First-principles data

When P₂S₂Se in Immm is calculated with MS-B86bl, the DOS near EF (about ±0.2 eV) is 0.273 states/eV per atom. When CrPt₄NiP in P4/mmm is calculated with r2SCAN, the DOS near EF (about ±0.2 eV) is 0.801 states/eV per atom, the spin polarisation in the vicinity of the Fermi level is 73.13 % and the maximum local spin moment is 3.149 Bohr magnetons. We ran r²SCAN+rVV10 on NiOBr in Pmmn (fixed TiOBr cell) and found that its DOS near EF (about ±0.2 eV) is 0.433 states/eV per atom, its spin polarisation in the vicinity of the Fermi level is 98.03 %, its Hill shear modulus is 18.25 GPa, its isotropic Young's modulus in the Voigt–Reuss–Hill (VRH) scheme is 42.35 GPa, its maximum local spin moment is 1.081 Bohr magnetons and its Poisson's ratio (Voigt–Reuss–Hill average) is 0.160. When Hf₃S₃Se₂Te in P3m1 is calculated with HSE06+D3(BJ), the DOS near EF (about ±0.2 eV) is 0.103 states/eV per atom. We ran HSE06 on Zr₂Sc₄FeAs₂ in Amm2 and found that its DOS near EF (about ±0.2 eV) is 0.862 states/eV per atom. We ran r2SCAN on InGeP in R3m and found that its DOS near EF (about ±0.2 eV) is 0.287 states/eV per atom, its mean Fermi speed is 8.161 10⁵ m/s and its relative total energy (P63mc phase taken as zero) is -1.30 meV atom⁻¹. When MnO₂ (manganese(IV) oxide) in Pnnm (+1% biaxial strain parallel to (001)) is calculated with LDA, the DOS near EF (about ±0.2 eV) is 0.264 states/eV per atom and the maximum local spin moment is 2.576 Bohr magnetons. As measured, unstrained MnO2 (P42/mnm) has an ordered moment of 2.34 μB (for Mn). We ran r2SCAN on LuPt₅ in P6/mmm and found that its DOS near EF (about ±0.2 eV) is 0.668 states/eV per atom. When Rh2Pd3 in R-3m is calculated with WC, the DOS near EF (about ±0.2 eV) is 1.759 states/eV per atom. When CuAg₂N in C2/m (fixed CuAg₂O cell) is calculated with PBEsol, the DOS near EF (about ±0.2 eV) is 0.479 states/eV per atom. When Hf₂GaC in R3m is calculated with r²SCAN+SOC (remark: doubtful: the average over energy may be far from the value at the Fermi level itself, and can even change the other way), the DOS near EF (about ±0.2 eV) is 0.243 states/eV per atom. We ran r2SCAN on Pd₂Ni₃In₂ in C2/m and found that its DOS near EF (about ±0.2 eV) is 0.668 states/eV per atom. We ran PBEsol on La₂Rh₃Hg in R3̄m and found that its DOS near EF (about ±0.2 eV) is 0.700 states/eV per atom, its Hill shear modulus is 40.98 GPa, its isotropic Young's modulus in the Voigt–Reuss–Hill (VRH) scheme is 111.3 GPa, its C11 is 191.3 GPa, its C12 is 81.69 GPa and its C13 is 106.1 GPa. We ran BEEF-vdW on Mg₂Sc₆O in Fm3̄m (-3.6% (001) biaxial strain, out-of-plane dimension fixed) and found that its DOS near EF (about ±0.2 eV) is 1.057 states/eV per atom, its ΔE vs. the undeformed cell is 26.85 meV atom⁻¹ and its ⟨σ∥⟩ (tension positive) is -6.135 GPa. When Ca4Ni4Al in C2/m (+0.75% biaxial strain in the (010) plane) is calculated with r2SCAN, the DOS near EF (about ±0.2 eV) is 0.495 states/eV per atom, the ΔE vs. the undeformed cell is 0.774 meV atom⁻¹ and the ⟨σ∥⟩ (tension positive) is 0.762 GPa. We ran BEEF-vdW on VSn₂ in P6₄22 and found that its DOS near EF (about ±0.2 eV) is 0.650 states/eV per atom, its spin polarisation in the vicinity of the Fermi level is 14.37 % and its maximum local spin moment is 0.915 Bohr magnetons. We ran TASK on Fe₂AlB₂ MAB phase (+1.8% [100]/[001] shear strain) and found that its DOS near EF (about ±0.2 eV) is 0.222 states/eV per atom, its spin polarisation in the vicinity of the Fermi level is -10.75 % and its maximum local spin moment is 1.745 Bohr magnetons. In experiments on unstrained Fe2AlB2 (orthorhombic Fe2AlB2 type, Cmmm), the ordered moment is 1 μB (powder, for Fe, magnetometry). We ran HSE06 on Mo₇Ni in Im3̄m and found that its DOS near EF (about ±0.2 eV) is 0.601 states/eV per atom. When Ti2WAl2 in C2/m is calculated with LDA, the DOS near EF (about ±0.2 eV) is 0.717 states/eV per atom. We ran HISS on Cu5Zn4Sn in P4/mmm and found that its DOS near EF (about ±0.2 eV) is 0.212 states/eV per atom. When HfCoIn₅ in P4/mmm is calculated with r²SCAN+rVV10, the DOS near EF (about ±0.2 eV) is 0.427 states/eV per atom. We ran HISS+SOC on LaNiAl in C2/m (+1.12% [010]/[100] shear strain) and found that its DOS near EF (about ±0.2 eV) is 0.358 states/eV per atom, its ΔE vs. the undeformed cell is 0.446 meV atom⁻¹ and its tangential stress is 0.617 GPa. When Hf2Zr3N5 in I4/mmm is calculated with vdW-DF, the DOS near EF (about ±0.2 eV) is 0.321 states/eV per atom. We ran HSE12 on Co₅PtCu in I4mm (remark: doubtful: the cells may be in different spin or electronic states, so their differences needn't come from the stated change) and found that its DOS near EF (about ±0.2 eV) is 0.270 states/eV per atom, its spin polarisation in the vicinity of the Fermi level is -25.11 % and its maximum local spin moment is 2.312 Bohr magnetons.